First-principles data

1. cubic Cr (Im3̄m), substitutional Sb atom, 1 in 32: GGA-PBEsol substitution energy 1.16 eV
2. BaHfAs2 (P63/mmc): HSE06 hybrid DFT calculated band gap 0.00 eV
3. tetragonal Zn₃Al₂Sn₃N₈ (P4̄), neutral Sn vacancy defect (site 2 of 2), 32-atom cell: DFT-LDA cell spin magnetic moment 0.009 Bohr magnetons, max. atomic spin moment ms 0.001 Bohr magnetons
4. NiSi (Pmmn): SevenNet-0 (machine-learned potential) (remark: doubtful: it relaxed to a cell whose proportions differ from the given one's by over 8%) V/N 11.7 A^3/atom [observed: NiSi (Pnma): volume = 12.15 Å³/atom (diffraction)]
5. rhombohedral HgZn₅S₄Te₂ (R3), neutral S vacancy defect (site 2 of 2), 24-atom cell: DFT-LDA calculated largest energy gap near the Fermi level 0.738 eV, calculated occupied-unoccupied gap 0.738 eV
6. triclinic HgGaAlS₃Se (P1): GGA-PBEsol directionally averaged hole effective mass (harmonic mean) 0.388 m0
7. orthorhombic WMo₃Cu₂Al₁₀ (Cmmm), neutral Cu vacancy defect, 32-atom cell: vdW-DF3-opt2 density of states within about 0.4 eV of the Fermi energy 0.205 states/eV per atom
8. B20 PdGa(001) slab, 7.3 Å film: N12 density of states within about 0.2 eV of the Fermi energy 0.326 states/eV per atom
9. Ti2NbWCo2 (I4/mmm): GGA-PBEsol bulk modulus B0 207 GPa
10. tetragonal NiAu₄Ag(110) slab (P4/mmm), 8.1 Å film: DFT-LDA (remark: doubtful: it includes the strain energy of another functional's geometry) E_surf 1.85 J m-2
11. RuNi2Cu2 (R-3m): r2SCAN meta-GGA density of states within about 0.2 eV of the Fermi energy 0.791 states/eV per atom
12. Nb2Ni (I4/mcm): MACE-MPA-0 (machine-learned potential) bulk modulus B0 195 GPa
13. orthorhombic SrZrSb₂O₈ (Cmmm): r²SCAN+rVV10 calculated band gap 2.03 eV
14. V2CGe (R3m), (11-20) surface, 4.4 Å film: HSE12s density of states within about 0.2 eV of the Fermi energy 0.290 states/eV per atom
15. orthorhombic Fr₄AuBr₃ (Cmmm), Ag incorporated on the Au sublattice, 1 in 4: HSE06 hybrid DFT calculated largest energy gap near the Fermi level 2.539 eV, calculated occupied-unoccupied gap 2.539 eV
16. trigonal Mn₂AlO₆ (P3̄1m): optPBE-vdW density of states within about 0.2 eV of the Fermi energy 0.506 states/eV per atom, near-EF spin polarization 99.96 %, max. atomic spin moment ms 2.365 Bohr magnetons
17. orthorhombic Sr₂ZnO₃ (Pnma), S incorporated on the O sublattice (site 1 of 3), 1 in 24: HSE06 hybrid DFT calculated largest energy gap near the Fermi level 4.181 eV, calculated occupied-unoccupied gap 4.181 eV
18. monoclinic CaAg₂ZnF₈ (C2/m), neutral Ag vacancy defect, 24-atom cell: r2SCAN meta-GGA density of states within about 0.4 eV of the Fermi energy 0.305 states/eV per atom
19. monoclinic Hf₂TiInC (P2/m), Cd incorporated on the In sublattice, 1 in 6: HSE06 hybrid DFT (remark: doubtful: it includes the strain energy of another functional's geometry) substitution energy 0.28 eV
20. rhombohedral Y₃In₃ZrTe₈ (R3̄m), La incorporated on the Y sublattice, 1 in 6: HISS calculated largest energy gap near the Fermi level 0.250 eV, calculated occupied-unoccupied gap 0.250 eV
21. tetragonal TaNb₄Si₃ (I4/mcm): r²SCAN+SOC density of states within about 0.4 eV of the Fermi energy 0.507 states/eV per atom
22. tetragonal HfNbSn (I4/mmm): r²SCAN-L density of states within about 0.2 eV of the Fermi energy 0.498 states/eV per atom
23. monoclinic Cu₂WO₅ (C2/m), N incorporated on the O sublattice (4-fold site), 1 in 20: GGA-PBEsol density of states within about 0.4 eV of the Fermi energy 0.303 states/eV per atom, near-EF spin polarization -13.63 %, cell spin magnetic moment 1.048 Bohr magnetons, max. atomic spin moment ms 0.490 Bohr magnetons
24. rhombohedral Nb₂V₃Mo₂ (R3̄m): SevenNet-0 (machine-learned potential) (remark: without LO-TO splitting) highest optical phonon frequency at Γ 216 cm^-1
25. tetragonal MgZr₂Pt₂ (P4/mbm), neutral Pt on the Zr site, 30-atom cell: HSE06 hybrid DFT density of states within about 0.4 eV of the Fermi energy 0.517 states/eV per atom
26. cubic U₃As₄ (I4̄3d), neutral U vacancy defect, 28-atom cell, As-rich: r2SCAN meta-GGA (remark: doubtful: it includes the strain energy of another functional's geometry) formation energy E_f 1.44 eV
27. monoclinic In₄AlPSb₄ (Cm), Cd incorporated on the In sublattice (site 2 of 4), 1 in 12: GGA-PBEsol (remark: doubtful) substitution energy 0.36 eV
28. rhombohedral Ba₃MgLa₃Se₈ (R3̄m), neutral La on the Ba site, 30-atom cell: vdW-DF3-opt1 density of states within about 0.4 eV of the Fermi energy 0.270 states/eV per atom
29. monoclinic BaHfWN₄ (P2₁/m): PET-OMAD-S (machine-learned potential) V/N 16.6 A^3/atom
30. IrRhZnSi (F-43m), (110) surface, 8.4 Å film: HSEsol density of states within about 0.2 eV of the Fermi energy 0.340 states/eV per atom
31. OsSi2 (Cmce), (110) surface, 9.5 Å film: HSE06 hybrid DFT (remark: doubtful: it includes the strain energy of another functional's geometry) E_surf 1.82 J m-2
32. triclinic GaAl₇P₄As₄ (P1), neutral As on the P site (site 3 of 4), 32-atom cell, from the pure elements: DFT-LDA (remark: doubtful: it includes the strain energy of another functional's geometry) formation energy E_f 0.22 eV